First-principles data

| compound | symmetry | case | functional | remark | result | lab value |
|---|---|---|---|---|---|---|
| Na$_{3}$MnCl$_{5}$ | I4/mcm | - | HISS | without LO-TO splitting | highest-frequency Γ mode without LO–TO splitting 329 1/cm | - |
| RbK2Cu3As2 | R-3m | - | GGA-PBEsol | doubtful | mean electronic dielectric constant ε$_{∞}$ 8.162; n$_{avg}$ (long-wavelength limit, mean over directions) 2.857 | - |
| C6H6N2O4S | Cc | - | r2SCAN+D3(BJ) | - | theoretical band gap 2.92 eV | - |
| ScCuS$_{2}$O$_{8}$ | C2/m | - | HSE | - | strong-absorption onset (α = 10 μm⁻¹) 7.223 eV; power reflection coefficient at 589 nm 5.654 %; index of refraction n for 589 nm light 1.624; optical extinction coefficient at a wavelength of 589 nm 0.000; index of refraction n for 193 nm light 1.793; optical extinction coefficient at a wavelength of 193 nm 0.103 | - |
| Cr$_{3}$Ge | Fm-3m | +0.5% biaxial strain in the (111) plane | LDA | - | magnetic moment per atom 0.00 μB per atom | - |
| IrCo$_{4}$Ni$_{3}$ | C2/m | - | r²SCAN | - | average DOS within approximately ±0.2 eV of the Fermi level 1.040 states/eV per atom; spin polarisation near the Fermi level -67.38 %; maximum site-projected spin moment 1.980 μ_B | - |
| RbLiHgSe$_{2}$ | I-4m2 | - | GGA-PBEsol | - | CBM effective mass 0.12 m₀ | - |
| La$_{2}$FeTe | R-3m | - | GGA-PBEsol | - | lowest optical phonon frequency at Γ (imaginary shown as negative) 16.69 1/cm | - |
| ordered Cd$_{0.5}$Zn$_{0.5}$SnO$_{2}$ | Imm2 | - | HSE06+D3 | - | ρ 5.865 g/cc; mean distance to the closest neighbouring atom 2.090 Å; unit-cell parameter a 5.460 Å; b-axis length 5.607 Å; c lattice constant 8.863 Å; average Cd-site bond length (4 nearest neighbors) 2.225 Å | - |
| Li$_{3}$NbO$_{8}$ | I-42m | - | HSE | - | theoretical band gap 4.64 eV | - |
| VNi | P4/mmm | +1% uniaxial strain along [001] | TM | - | average DOS within approximately ±0.2 eV of the Fermi level 0.895 states/eV per atom; Fermi velocity averaged over the Fermi surface 3.647 10⁵ m/s; strain energy per atom 0.897 meV/atom; axial stress under uniaxial loading (tensile positive) 2.870 GPa | - |
| ordered Si$_{1.5}$Sn$_{0.5}$C | P3m1 | at 4 GPa | r2SCAN+SOC | - | average DOS within approximately ±0.4 eV of the Fermi level 0.112 states/eV per atom | - |
| Bi4S2SeTe3 | Imm2 | - | BEEF-vdW | - | theoretical band gap 0.00 eV | - |
| AuCl$_{3}$ | P2$_{1}$/c | - | GW (G0W0@r2SCAN) | - | theoretical band gap 3.15 eV | - |
| TlAlPAs | Pmm2 | - | r²SCAN | - | ρ 5.596 g/cc; mean distance to the closest neighbouring atom 2.498 Å; unit-cell parameter a 4.116 Å; b-axis length 4.135 Å; c lattice constant 11.76 Å; average Tl-site bond length (4 nearest neighbors) 2.612 Å | - |
| Ba$_{2}$In$_{2}$O$_{5}$ | C2/m | - | GGA-PBEsol | - | optical transition energy (median) 7.268 eV | - |
| Ca$_{5}$Au$_{2}$ | C2/c | -3.6% uniaxial strain along [010] | v2-sregTM | - | average DOS within approximately ±0.4 eV of the Fermi level 0.834 states/eV per atom | - |
| LaIBr | P21/m | - | r2SCAN+D3(BJ) | - | formation energy per atom -2.01 eV per atom | - |
| Ca$_{2}$HfO$_{4}$ | I4/mmm | at 15 GPa | r²SCAN | - | incompressibility 204 GPa | - |
| SiC | P-4m2 | - | optB88-vdW | - | V/N 11.1 Å³/atom | SiC (R3m): volume 10.33 Å³/atom (diffraction) |
| HfZr$_{2}$Pt$_{4}$As$_{4}$ | I-42m | - | GGA-PBEsol | doubtful: the gap is so narrow that the bands may be inverted | m$_{h}$* (harmonic average over directions) 0.216 m₀ | - |
| Sc$_{5}$C | R-3m | - | MACE-MPA-0 (machine-learned potential) | without LO-TO splitting | highest-frequency Γ mode without LO–TO splitting 425 1/cm | - |
| Ba$_{2}$Pt$_{3}$CuSn$_{4}$ | P-4m2 | +4.5% uniaxial strain along [001] | GGA-PBEsol | - | V/N 23.7 Å³/atom | - |
| RbCrI$_{3}$ | C2/m | - | PET-OMat-S (machine-learned potential) | - | V/N 40.5 Å³/atom | RbCrI3 (C2): volume 37.65 Å³/atom (diffraction) |
| ZrNi$_{5}$As | P4/mmm | - | vdW-DF2 | - | V/N 14.7 Å³/atom | - |
| GaSe | Fm-3m | - | M06-SX | - | average DOS within approximately ±0.2 eV of the Fermi level 0.359 states/eV per atom; Fermi velocity averaged over the Fermi surface 11.12 10⁵ m/s | - |
| TiNb2Si2 | P4/mbm | -2.25% biaxial strain in the (001) plane | PET-OMat-S (machine-learned potential) | - | strain energy per atom 16.82 meV/atom; avg. in-plane stress (+ = tension) -7.737 GPa | - |
| GeSeTe | - | 2D sheet, -1% biaxial strain in its plane | SOGGA | doubtful | vacuum work function 4.90 eV | - |
| MoRh | P4/mmm | -1.6% biaxial strain in the (001) plane | LAK | - | average DOS within approximately ±0.2 eV of the Fermi level 0.495 states/eV per atom; Fermi velocity averaged over the Fermi surface 7.746 10⁵ m/s | - |
| NbTe$_{2}$ | P6$_{3}$/mmc | -1% biaxial strain in the (0001) plane | LDA | - | theoretical band gap 0.00 eV | unstrained NbTe2 (phase not stated): band gap 0 eV (metallic, no gap) |
| Sc$_{4}$SnSe$_{3}$ | Cmmm | -0.75% biaxial strain in the (010) plane | r²SCAN | - | maximum distance from Sc to its first-shell neighbors 2.820 Å; lattice strain Δd/d$_{0}$ of the (010) planes 0.219 % | - |
| ZnP$_{2}$ | Pna2$_{1}$ | at 5 GPa | M05-2X | - | theoretical band gap 4.14 eV | ZnP2 (β, monoclinic) at ambient pressure: band gap 1.6 eV (single crystal, exciton series limit, exciton absorption series) |